## ordered K₀.₅Na₀.₅BeF₃ (space group P1, #1)
r2SCAN+rVV10 results
enthalpy of formation: -3.4 eV atom⁻¹

## LiPdPtZn intermetallic (space group F-43m, #216)
r2SCAN meta-GGA results
enthalpy of formation: -0.6 eV atom⁻¹

## SrMg₄P (strontium magnesium phosphide) (space group Cmcm, #63)
r2SCAN meta-GGA results
enthalpy of formation: -0.4 eV atom⁻¹

## Pb₂InSnTe₄ (lead indium tin telluride) (space group R-3m, #166)
DFT (PBE) results
enthalpy of formation: -0.3 eV atom⁻¹

## PtTeI (space group P4₂/mmc, #131)
r2SCAN+rVV10 results
enthalpy of formation: -0.4 eV atom⁻¹

## ordered Mg₀.₅Zn₀.₅Pd (space group I4/mmm, #139)
r2SCAN meta-GGA results
enthalpy of formation: -0.7 eV atom⁻¹

## LaAu₃Al₂ intermetallic (space group P6/mmm, #191)
r2SCAN meta-GGA results
enthalpy of formation: -0.6 eV atom⁻¹

## KSnAs (potassium tin arsenide) (space group R3m, #160)
HSE06+D3 results
enthalpy of formation: -0.5 eV atom⁻¹

## Th₂Ag intermetallic (space group I4/mcm, #140)
r2SCAN meta-GGA results
enthalpy of formation: -0.1 eV atom⁻¹

## Ag2SiP2 (space group Ibam)
r2SCAN+rVV10 results
enthalpy of formation: 0.0 eV atom⁻¹

## Na₂Al₂O(BO₃)₂ (space group R3, #146)
r2SCAN meta-GGA results
enthalpy of formation: -2.8 eV atom⁻¹

## BaCO₃ (space group P6₃mc, #186)
r2SCAN meta-GGA results
enthalpy of formation: -2.4 eV atom⁻¹
experiment: BaCO3 (witherite, Pnma): formation enthalpy -291.3 kcal/mol (single crystal, 298 K)

## MgSiS₄ (space group C2/m, #12)
r2SCAN+rVV10 results
enthalpy of formation: -0.8 eV atom⁻¹

## half-Heusler TiFeSb
r2SCAN meta-GGA results
enthalpy of formation: -0.4 eV atom⁻¹

## Li₂CaSiO₄ (space group Cm, #8)
DFT (PBEsol) results
enthalpy of formation: -2.7 eV atom⁻¹

## pyrite-type CdSe₂ (space group Pa-3, #205)
r2SCAN+rVV10 results
enthalpy of formation: -0.5 eV atom⁻¹

## NeIr4P12 (space group Im-3)
r2SCAN meta-GGA results
enthalpy of formation: -0.7 eV atom⁻¹

## NH4I (space group P4/nmm)
r2SCAN+D4 results
enthalpy of formation: -0.5 eV atom⁻¹
experiment: NH4I (Fm-3m): formation enthalpy -201.4 kJ/mol, or -0.3479 eV/atom (298 K)

## LiCu2TaO4 (space group C2/c)
r2SCAN meta-GGA results
enthalpy of formation: -2.0 eV atom⁻¹

## CaScTaN₃ (calcium scandium tantalum nitride) (space group P3m1, #156)
r2SCAN+rVV10 results
enthalpy of formation: -1.7 eV atom⁻¹

## BaPd₂Cd₄ intermetallic (space group P4₂/mnm, #136)
r2SCAN meta-GGA results
enthalpy of formation: -0.5 eV atom⁻¹

## RaPt₂O₄ (radium platinum oxide) (space group Pnma, #62)
r2SCAN meta-GGA results
enthalpy of formation: -1.3 eV atom⁻¹

## P₄O₇S (space group Pmc2₁, #26)
r2SCAN+rVV10 results
enthalpy of formation: -1.7 eV atom⁻¹

## PBr₃ (space group R-3, #148)
r2SCAN+D4 results
enthalpy of formation: -0.4 eV atom⁻¹

## ScPtP (scandium platinum phosphide) (space group P6₃mc, #186)
r2SCAN+rVV10 results
enthalpy of formation: -1.3 eV atom⁻¹

## BiSI (space group Pmmn, #59)
HSE06+D3 results
enthalpy of formation: -0.4 eV atom⁻¹
experiment: BiSI (Pnma): formation enthalpy -0.4204 eV/atom (powder, 298 K, EMF of concentration cells)

## Hg₃SO₄ (space group Cm, #8)
r2SCAN+rVV10 results
enthalpy of formation: -0.9 eV atom⁻¹

## SnI₂Cl₄ (space group Pca2₁, #29)
r2SCAN+rVV10 results
enthalpy of formation: -0.8 eV atom⁻¹

## RbLi₂F₃ (rubidium lithium fluoride) (space group I4/mmm, #139)
r2SCAN meta-GGA results
enthalpy of formation: -3.1 eV atom⁻¹

## LiMgN (lithium magnesium nitride) (space group R-3m, #166)
r2SCAN+rVV10 results
enthalpy of formation: -0.8 eV atom⁻¹

## CsZnAlS₃ (cesium zinc aluminum sulfide) (space group Amm2, #38)
DFT (PBEsol) results
enthalpy of formation: -1.1 eV atom⁻¹

## BeICl (space group Cmmm, #65)
r2SCAN+rVV10 results
enthalpy of formation: -1.2 eV atom⁻¹